Simulation summary

At the optB88-vdW level, Ir2NiSi6 in I4/mmm shows a DOS within ~0.2 eV of EF of 0.292 states/eV per atom.
According to DFT-LDA, Hf2NbCr2N5 in R3m (-1% biaxial strain in the (0001) plane) (remark: doubtful) has a DOS within ~0.2 eV of EF of 0.496 states/eV per atom, a spin polarization around the Fermi energy of 20.83 % and an elastic strain energy of 3.258 meV/atom.
As measured, PbTiO3 (P4mm) has a volume of 12.68 Å³/atom (298 K, diffraction). According to GGA-PBEsol, tetragonal PbTiO3 in P4mm has a volume per atom of 12.7 Å³/atom.
In experiments on Mn5Si3 (P63/mcm), the formation enthalpy is -0.29813 eV/atom. According to GGA-PBE, D8₈ Mn5Si3 has an enthalpy of formation of -0.36 eV/atom.
At the GGA-PBEsol level, LaYAl2O6 in R32 (+2.4% uniaxial strain along [0001]) shows an effective mass of electrons of 1.27 mₑ.
At the HSE06@PBE level, ordered W0.25Mo0.75Te2 in P-6m2 (-3% uniaxial strain along [11-20]) shows a calculated Eg (direct) of 1.466 eV.
At the HSE06@PBE level, TaO2H in P4_2/mmc (at 4.5 GPa) shows a calculated electronic band gap of 3.07 eV.
At the HSEsol level, Ge2VBiS5 in P3m1 (remark: doubtful: the step to a band edge, which was taken from another method's bands, may not hold here) shows a calculated electronic band gap of 0.98 eV.
According to GGA-PBEsol, LaZnSbS in P4/nmm (-4.5% biaxial strain in the (100) plane) has a calculated electronic band gap of 0.00 eV.
At the SevenNet-0+D3(BJ) (machine-learned potential) level, K2BaMgP2O8 in P-3m1 (remark: without LO-TO splitting) shows a maximum zone-center phonon frequency (no LO-TO splitting) of 1088 1/cm.
At the GFN1-xTB (tight binding) level, ordered Zr0.2Ti0.8N in Immm (+1% biaxial strain in the (001) plane) shows a volume per atom of 9.5 Å³/atom.
At the PET-OMat-S (machine-learned potential) level, Ni6GeSi in P4/mmm shows a volume per atom of 11.0 Å³/atom.
According to rSCAN, PbNaO2 in P4/mmm has a volume per atom of 13.7 Å³/atom.
According to GGA-PBE, In2ScAlO6 in P4/mmm (on the lattice of Bi2ScAlO6) has a calculated electronic band gap of 0.00 eV.
According to MACE-MPA-0 (machine-learned potential), Ba3Zr2TiO9 in P4/mmm (+0.5% uniaxial strain along [110]) has an elastic strain energy of 0.254 meV/atom and an axial stress under uniaxial loading (tensile positive) of 1.112 GPa.
In experiments on unstrained SnS (Pnma), the band gap is 1.1 eV. At the HSE06@PBE level, tin(II) sulfide (SnS) in Pnma (-2% uniaxial strain along [001]) shows a calculated electronic band gap of 0.83 eV.